Cs2HgSBr6 (No. 139) was studied in DFT-HSE06, where its calculated smallest direct gap equals 2.23 eV, its calculated Eg (with SOC) equals 2.00 eV and its calculated lowest direct bandgap including spin-orbit interaction equals 2.23 eV. KGa(CO3)2 (No. 148) was studied in DFT-HSE06, where its calculated smallest direct gap equals 6.66 eV and its calculated Eg (with SOC) equals 5.91 eV. Within DFT-HSE06, SrZn2Sb2 (No. 164) is found to have a calculated smallest direct gap of 0.38 eV, a calculated Eg (with SOC) of 0.12 eV and a calculated lowest direct bandgap including spin-orbit interaction of 0.13 eV. In the lab, it shows a band gap of 0.27 eV (polycrystal, thermal gap from the Seebeck maximum). Nb4Co5Sb5 (No. 82) was studied in DFT-HSE06, where its calculated smallest direct gap equals 1.80 eV, its calculated Eg (with SOC) equals 1.48 eV and its calculated lowest direct bandgap including spin-orbit interaction equals 1.80 eV. Within r²SCAN+rVV10, Ba4Bi2O (No. 139) is found to have a calculated smallest direct gap of 0.84 eV and a calculated Eg (with SOC) of 0.33 eV. Within DFT-HSE06, Cs2CoVS4 (No. 70) is found to have a calculated smallest direct gap of 1.65 eV. HP-clinoenstatite magnesium metasilicate was studied in DFT-HSE06, where its calculated smallest direct gap equals 6.78 eV and its calculated Eg (with SOC) equals 6.64 eV. In experiments on MgSiO3 (enstatite, Pbca), the band gap is 8.8 eV (300 K, normal-incidence specular reflectance). FeAl2Se4 (No. 82) was studied in DFT-r2SCAN, where its calculated smallest direct gap equals 0.88 eV.